DFT results

Au2In2PdSb (R3m) by PBEsol => cell volume per atom 22.1 Å³/atom
LaBiAl2O6 (I4mm) by r2SCAN+D3(BJ)-ATM => cell volume per atom 10.9 Å³/atom
PoAl2S4 (I4/m) by PBEsol => cell volume per atom 23.2 Å³/atom
CsRb2Ir3O6 (Cm) by r2SCAN => cell volume per atom 14.5 Å³/atom
KNa2P (Fm-3m) by MN15 => cell volume per atom 23.8 Å³/atom
silicon carbide (Cmmm), +0.8% (001) biaxial strain by HSE06+D3(BJ) => cell volume per atom 14.3 Å³/atom [experiment: unstrained SiC (R3m): volume 10.36 Å³/atom (diffraction)]
Zr2MoRh (Fm-3m) by r2SCAN+rVV10+SOC => cell volume per atom 17.7 Å³/atom
wurtzite boron nitride, uniaxially strained by +2.4% along [1-100] by GFN1-xTB (tight binding) => cell volume per atom 6.0 Å³/atom [experiment: unstrained BN (F-43m): volume 5.91 Å³/atom (diffraction)]
Ag5SnSb (P4/mmm) by r2SCAN => cell volume per atom 20.8 Å³/atom
BiAlO3 (R-3c) by rMS-RPBEl => cell volume per atom 11.0 Å³/atom
NiAs-type IrSn (P63/mmc), at 6 GPa by PBEsol => cell volume per atom 18.6 Å³/atom [experiment: IrSn (P63/mmc) at ambient pressure: volume 19.05 Å³/atom (diffraction)]
MgSnSe2 (P-3m1) by PBEsol => cell volume per atom 23.8 Å³/atom
tungsten digermanide (I4/mmm), uniaxially strained by +0.5% along [110] by HSE06 => cell volume per atom 15.0 Å³/atom
ZrAuRh (I4mm) by LDA => cell volume per atom 16.8 Å³/atom
In3AlTe6 (R3) by PBEsol => cell volume per atom 30.5 Å³/atom
Y4Ti4Si3Ge (I4mm) by HSE03 => cell volume per atom 20.6 Å³/atom
NaAlSe2 (C2) by PBEsol => cell volume per atom 36.7 Å³/atom [experiment: NaAlSe2 (C2/c): volume 24.88 Å³/atom (diffraction)]
SrMgIn4Pd2 (Immm) by r2SCAN => cell volume per atom 23.1 Å³/atom
TiAgIn (F-43m) by HSE06 => cell volume per atom 20.7 Å³/atom
CaAg2SiSe4 (I222) by PBEsol => cell volume per atom 23.3 Å³/atom
hexagonal La2O3 (P-3m1) by PET-MAD-S 1.6+D3(BJ) (machine-learned potential) => cell volume per atom 16.1 Å³/atom [experiment: La2O3 (Ia-3): volume 18.62 Å³/atom (diffraction)]
Ga6NP4As (R3) by HSE06 => cell volume per atom 18.9 Å³/atom
ScZrRuCo (P4mm), -2.4% biaxial strain in the (100) plane by r2SCAN => cell volume per atom 15.7 Å³/atom
HgZn3SeTe3 (Pmm2) by Stillinger-Weber (force field) => cell volume per atom 28.1 Å³/atom